Calculated properties

crystal & space group & method & E$_f$ [eV per atom] & lab value \\
\hline
AgCaMg$_2$ & Cmcm & GGA-PBEsol & -0.23 & - \\
NASICON-type O$_{12}$P$_3$RbSn$_2$ & - & r²SCAN & -2.29 & - \\
K2TaSbO6 & P23 & r²SCAN & -2.32 & - \\
F$_4$KSeTa & Cmc2$_1$ & r2SCAN+rVV10 & -2.93 & - \\
CS$_2$Zr$_2$ & P-3m1 & r²SCAN & -1.38 & - \\
K5Sb2I & I4/mcm & r²SCAN & -0.82 & - \\
AsBa$_2$BiSb & Imm2 & r²SCAN & -1.01 & - \\
ZrGaAl2 & I4/mmm & GGA-PBEsol & -0.52 & - \\
AlBiO$_3$ & Cm & r²SCAN & -2.27 & - \\
Br$_2$FNb & C2/m & r2SCAN+rVV10 & -1.75 & - \\
PtHg2 & P4/mmm & r²SCAN & -0.11 & formation enthalpy = -44.4 kJ/mol (quoted) \\
CaZn4Ga2Ge2 & P4/mmm & r²SCAN & -0.12 & - \\